Computed values

O$_5$Ta$_2$ (space group Pmmn, No. 59), -2.4% (001) biaxial strain by GGA-PBEsol => cell volume per atom 13.4 Å³ per atom [observed: unstrained O5Ta2 (Pmmm): volume 12.73 Å³/atom (diffraction)]
La$_7$Ni$_3$ (space group P6$_3$mc, No. 186) by GGA-PBEsol => cell volume per atom 26.7 Å³ per atom [observed: volume 28.83 Å³/atom (diffraction)]
Cu$_2$HgSiTe$_4$ (space group I$\bar{4}$2m, No. 121), at 4 gigapascals by GGA-PBEsol => cell volume per atom 25.8 Å³ per atom
InCuO (space group C2/c), at 2.5 GPa by GGA-PBEsol => cell volume per atom 16.9 Å³ per atom
N$_5$NbTi$_3$Zr (space group I4mm, No. 107), +2.4% (001) biaxial strain by rev-vdW-DF2 => cell volume per atom 10.8 Å³ per atom
BaClBr (space group P4/nmm) by vdW-DF-cx => cell volume per atom 30.5 Å³ per atom
B2 RuTi, at 1.5 gigapascals by GGA-PBEsol => cell volume per atom 14.0 Å³ per atom [observed: RuTi (Pm-3m) at ambient pressure: volume 14.47 Å³/atom (diffraction)]
Y2AlInN4 (space group I-4m2) by GGA-PBE => cell volume per atom 13.0 Å³ per atom
matlockite-type SrFCl (space group P4/nmm) by vdW-DF2 => cell volume per atom 21.3 Å³ per atom [observed: volume 19.74 Å³/atom (diffraction)]
As$_7$Gd$_2$Mn$_{12}$ (space group P$\bar{6}$, No. 174) by PBE+U => cell volume per atom 14.8 Å³ per atom
CoMnSi (space group P6$_3$/mmc, No. 194) by LDA => cell volume per atom 10.6 Å³ per atom [observed: CoMnSi (Pnma): volume 12.27 Å³/atom (diffraction)]
AlCoCu (space group Imma, No. 74), at 12 gigapascals by GGA-PBEsol => cell volume per atom 11.4 Å³ per atom